First-principles data

As measured, CuO (C2/c) has a volume of 10.13 Å³/atom (diffraction). With PBE, we obtain for CuO in P42/mmc a volume of 11.3 Å³/atom.